Simulation summary

VCr2B4 (Immm) by DFT (LDA) => DOS within ~0.2 eV of EF 0.606 states/eV per atom
USn2 (Cmmm) by DFT-PBEsol => formation energy from the elements -0.07 eV per atom
Ba2SrCu3As3 (R32) by optB88-vdW => calculated band-gap energy 0.00 eV
Sr3PtAl2InSn2 (Amm2) by DFT (LDA) (remark: doubtful: it includes the strain energy of another functional's geometry) => formation energy from the elements -0.62 eV per atom
SnZnSe2, sheet, +2.4% biaxial strain in its plane by DFT (r2SCAN) => mean NN distance 2.583 Å, z_max − z_min of the atomic positions 4.759 Å, distance from selenium to the closest atom in its first coordination shell 2.407 Å, largest Se–ligand distance in the first coordination shell 2.758 Å
PdS (P63/mmc), +1% biaxial strain in the (0001) plane by DFT (r2SCAN) => cell volume per atom 16.4 A^3/atom; vs experimental value: unstrained PdS (P42/m): volume 17.08 Å³/atom (diffraction)
Mg3Hg2Se5 (I-4m2) by DFT (LDA) => calculated band-gap energy 0.65 eV
KSbBr4 (C2/m) by rev-vdW-DF2 => K0 13 GPa
ZrTa7C4 (Pm) by DFT-PBEsol => DOS within ~0.4 eV of EF 0.488 states/eV per atom
Hf2InGe (P4/mmm) by DFT (r2SCAN) => cell volume per atom 19.7 A^3/atom
Ga2InB2As5 (Imm2) by DFT-PBEsol => formation energy from the elements -0.02 eV per atom
Ca2ScSbO6 (P4/mmm) by MS2 (remark: doubtful: it includes the strain energy of another functional's geometry) => formation energy from the elements -2.72 eV per atom
CaAg2SnSe4 (I-42m) by DFT (r2SCAN) => formation energy from the elements -0.74 eV per atom
Cu2HgSnSeTe3 (Ama2) by PET-OMat-S (machine-learned potential) => Voigt–Reuss–Hill shear modulus 17.93 GPa, Hill Young's modulus EH 47.48 GPa, VRH Poisson's ratio 0.324, polycrystalline longitudinal sound velocity 3.294 km s⁻¹, polycrystalline shear wave velocity 1.681 km s⁻¹, θD^el 181.1 K
RhCoAl2 (Fm-3m) by DFT-PBEsol (remark: without LO-TO splitting) => top zone-centre optical mode 351 cm^-1
thoreaulite (Ta2SnO6) by DFT-PBEsol (remark: doubtful) => average electron effective mass 1.52 m_e
AuVO2 (R-3m), at 15 GPa by DFT-PBEsol => DOS within ~0.2 eV of EF 0.623 states/eV per atom, Fermi velocity averaged over the Fermi surface 3.243 10⁵ m/s
Fr2PtF5 (P4/mmm) by PET-MAD-S 1.6 (machine-learned potential) => single-crystal elastic constant C44 13.57 GPa, VRH Poisson's ratio 0.275, polycrystalline longitudinal sound velocity 2.740 km s⁻¹, polycrystalline shear wave velocity 1.526 km s⁻¹, θD^el 179.2 K
BaSrZnLaTe4 (P2/m) by DFT (r2SCAN) => formation energy from the elements -1.47 eV per atom
AgPbSeF (P4/nmm), -2% biaxial strain in the (001) plane by DFT-PBEsol (remark: doubtful: two programs disagree under PBEsol) => average electron effective mass 0.32 m_e
In3AlP2As2 (Cmm2) by GW (G0W0 from HSE06) => calculated Eg (direct) 1.642 eV
C46H44N6Se2 (P-1) by rev-vdW-DF2 => calculated band-gap energy 0.77 eV
CrSO4 (C2/c) by hybrid DFT (HSE06) => largest atomic spin magnetic moment 3.704 μB, median optical transition energy E_med 13.79 eV
TaNb2MoW12 (Fmmm), at 4 GPa by BEEF-vdW => DOS within ~0.4 eV of EF 0.431 states/eV per atom